Computed values

* rhombohedral InSbSe2 in No. 166, (11-20) surface, thickness t = 14.6 Å: r2SCAN+rVV10+SOC (remark: doubtful: it includes the strain energy of another functional's geometry) specific surface energy 0.47 J m-2
* tetragonal MgIrGe (magnesium iridium germanide) in No. 129, (100) surface, thickness t = 12.2 Å: r2SCAN specific surface energy 1.35 J m-2
* monoclinic MgMn2Cl6 (magnesium manganese chloride) in No. 12, neutral V_{Cl} (next to 1 Mg and 2 Mn), 36-atom host supercell, chemical potentials taken from the elemental phases: rVV10 (remark: not the ground state) E_f 3.81 eV
* tetragonal Co-Zn-Al compound Co2ZnAl3 in No. 123: PBEsol DOS within ~0.2 eV of EF 0.481 states/eV per atom, spin polarization near the Fermi level 19.51 %, maximum site-projected spin moment 0.288 μB
* Hf2Zr10AlGaSb4 in Imm2: r2SCAN average volume per atom 22.0 Å³/atom
* tetragonal Sc4Bi2O (scandium bismuth oxide) in No. 139, (100) surface, thickness t = 10.7 Å: LDA DOS within ~0.2 eV of EF 1.009 states/eV per atom
* CrI3, Mn substituting for Cr in a sheet, 1 in 8: r2SCAN cell parameter a 6.989 Å, z_max − z_min of the atomic positions 3.189 Å, mean dopant–neighbour distance over the 6 closest atoms 2.799 Å, relative variation of the area per atom 0.396 %
* hexagonal SnAt2 in No. 186: rVV10 ΔEf -0.60 eV per atom
* Li2TeI6, neutral V_{Li} in a sheet, 63-atom host supercell, chemical potentials taken from the elemental phases: LDA (remark: doubtful: it includes the strain energy of another functional's geometry) E_f 3.65 eV
* orthorhombic SrHN in No. 63, (110) surface, thickness t = 12.0 Å: LDA (remark: doubtful: it includes the strain energy of another functional's geometry) specific surface energy 0.58 J m-2
* La2InGa4Al3 in P-4m2, Si substituting for Ga (site 1 of 3), 1 in 12: mBEEF DOS within ~0.4 eV of EF 0.458 states/eV per atom
* rhombohedral Zr8C4N3O in No. 166, neutral V_{Zr} (next to 3 C and 3 N), 32-atom host supercell, chemical potentials taken from the elemental phases: PET-OMAD-S (machine-learned potential) E_f 6.33 eV
* rhombohedral PbB2ZrO6 in No. 148, Ga_{Pb}, 1 of 7 replaced: r2SCAN+rVV10 substitution energy E_sub 2.17 eV
* monoclinic CdCaC4N4S4 in No. 5: LDA (remark: doubtful) direction-averaged hole mass mh (harmonic mean) 3.767 m_0
* monoclinic CaTiF6 (calcium titanium fluoride) in No. 12: r2SCAN+rVV10 ΔEf -3.93 eV per atom
* tetragonal Sr-Pt-Zn-Ga compound Sr2PtZn3Ga4 in No. 115: LDA DOS within ~0.4 eV of EF 0.449 states/eV per atom
* TiSiSb, (100)-cut slab, film thickness ~9 Å, plane indexed on the ordered lattice, Zr replacing the outermost Ti atoms: r2SCAN work function 3.93 eV
* tetragonal W-Co-Ni-Pt compound W4Co8Ni3Pt in No. 139: PBEsol average volume per atom 11.6 Å³/atom
* tetragonal Nb-Rh-Pt-Pd compound NbRhPtPd in No. 119, neutral V_{Rh}, supercell of 32 atoms: PBEsol DOS within ~0.4 eV of EF 0.688 states/eV per atom
* hexagonal Ti-W-Mo-Co compound TiWMo2Co12 in No. 187, vanadium-for-Mo substitution, 1 of 6 replaced: PBEsol substitution energy E_sub -0.38 eV
* orthorhombic SrMg2O3 (strontium magnesium oxide) in No. 71: PBEsol+D3 (remark: doubtful: it includes the strain energy of another functional's geometry) ΔEf -2.89 eV per atom
* tetragonal Pt-Ag-Cu compound PtAgCu6 in No. 123, neutral V_{Ag}, supercell of 32 atoms: r2SCAN DOS within ~0.4 eV of EF 0.300 states/eV per atom
* tetragonal SrTiNiAs2 (strontium titanium nickel arsenide) in No. 119, (100) surface, thickness t = 3.9 Å: PBEsol+DMFT maximum PM-phase persistent d-shell moment 0.274 μB, maximum instantaneous local moment of a d shell 1.609 μB
* RhAg2In in P4/mmm, neutral Ag vacancy, 32-atom cell, from the pure elements: PBEsol E_f 0.92 eV
* monoclinic IrBr3 (iridium bromide) in No. 12: HSE06 computed band gap Eg 2.76 eV
* monoclinic VSn2PtS8 (vanadium tin platinum sulfide) in No. 8, 2D sheet, 2 monolayers: r2SCAN maximum site-projected spin moment 1.162 μB
* Zr3Hf3GeSi2 in P-62m: r2SCAN DOS within ~0.4 eV of EF 0.556 states/eV per atom
* tetragonal ordered InAs0.5Sb0.5 in No. 129, N_{As}, 1 of 8 replaced: r2SCAN+D3(BJ)-ATM DOS within ~0.4 eV of EF 0.328 states/eV per atom
* Co-Au-Zn compound CoAu2Zn5, (100)-cut slab, film thickness ~8 Å, plane indexed on the ordered lattice, Pt replacing the outermost Au atoms: SOGGA DOS within ~0.2 eV of EF 0.468 states/eV per atom
* NiCuAl2 in Cm, neutral Ni-on-Al antisite (next to 9 Al and 3 Ni), 36-atom cell: r2SCAN mean outward relaxation of the nearest neighbours around the defect -0.058 Å, maximum displacement of a host atom from its unrelaxed position 0.093 Å
* monoclinic Sc5S2 (scandium sulfide) in No. 15, (001) surface, thickness t = 12.4 Å: r2SCAN DOS within ~0.2 eV of EF 1.091 states/eV per atom
* FeLuO3 orthoferrite, (001) surface, thickness t = 10.1 Å: optPBE-vdW (remark: doubtful) work function 4.58 eV; vs experiment: FeLuO3 (hexagonal, P63cm): work function 4.6 eV (film, (001) face, UPS)